When Pt2CuGa2 (P-3m1) is calculated with r²SCAN, the volume is 15.8 Å³/atom.
When Au4In7Sb (P-43m) is calculated with HSE06, the volume is 24.2 Å³/atom.
We ran r2SCAN+rVV10 on TiRuNiAl (F-43m) and found that its volume is 13.2 Å³/atom.
We ran GGA-PBEsol on V5Os (Cmmm) and found that its volume is 13.0 Å³/atom.
When Rh2O3(II)-type diindium trioxide (-3% biaxial strain parallel to (010)) is calculated with r²SCAN, the volume is 11.9 Å³/atom. Experiment gives unstrained In2O3 (R-3c) a volume of 12.61 Å³/atom (diffraction).
We ran GGA-PBEsol on Mg2HgZn2Te5 (R3m) and found that its volume is 31.4 Å³/atom.
When ScHf2N3 (P-3m1) is calculated with HSE06, the volume is 11.5 Å³/atom.
When HgPbSe2 (P-4m2) (+2% biaxial strain parallel to (110)) is calculated with LDA, the volume is 32.4 Å³/atom.
We ran SevenNet-l3i5 (machine-learned potential) on Ca2O2Br3 (C2/m) and found that its volume is 28.2 Å³/atom.
We ran optPBE-vdW on GaSbSSe2 (P3m1) and found that its volume is 24.9 Å³/atom.
When InNiBi (F-43m) is calculated with BLYP, the volume is 23.7 Å³/atom.
We ran optB86b-vdW on BaInPdCd (R3m) and found that its volume is 28.0 Å³/atom.